First-principles data

According to ωB97X, hexagonal SrHOCl (space group P6_3mc) has a calculated bandgap of 11.15 eV. According to PET-OMat-S (machine-learned potential), CdBe4S2Se3 (space group I-4m2) (remark: without LO-TO splitting) has a highest Γ-point phonon frequency of 600 cm^-1. At the PET-OMat-S (machine-learned potential) level, Ir2NbGe2 (space group I4/mmm) shows an average volume per atom of 16.6 Å^3/atom. At the GW (G0W0@HSE06) level, monoclinic Al2Ag2S3Te (space group C2) (uniaxially strained by -0.8% along [001]) shows a calculated bandgap of 3.03 eV. At the r²SCAN level, WC-type VC shows an average volume per atom of 9.3 Å^3/atom. As measured, VC (Fm-3m) has a volume of 9.14 Å³/atom (diffraction). At the vdW-DF2 level, TiCo3B2 (space group P6/mmm) shows a DOS within ~0.2 eV of EF of 0.608 states/eV per atom and a largest on-site spin moment of 0.000 μB. According to HSE, Fe3Co3Ni4 (space group P3m1) has an enthalpy of formation of -0.03 eV per atom. At the r²SCAN level, rhombohedral Cr2Te3 (space group R-3) shows a net magnetization of 1.21 μ_B/atom. When CrTe1.5 (alloy, P-31c) is measured, the saturation moment per atom is 0.72 μB (5 K, magnetisation isotherm). According to GGA-PBEsol, orthorhombic BeHg3S4 (space group Amm2) has a crystal density of 6.893 g/cm^3, an average distance from each atom to its closest neighbor of 2.329 angstrom, a lattice constant a of 3.940 angstrom, a b of 7.954 angstrom, a c of 11.36 angstrom and a ⟨dNN⟩ (Be site, 4-fold coordination) of 2.207 angstrom. According to r²SCAN, trigonal CoC6N6H3 (space group P-31m) has an enthalpy of formation of 0.25 eV per atom. At the GGA-PBEsol level, monoclinic SnSi6C3Ge4 (space group Cm) shows an average volume per atom of 16.1 Å^3/atom. At the GGA-PBEsol level, LiHf2Cl6 (space group P-31m) (at 1.5 GPa) shows an average volume per atom of 20.2 Å^3/atom.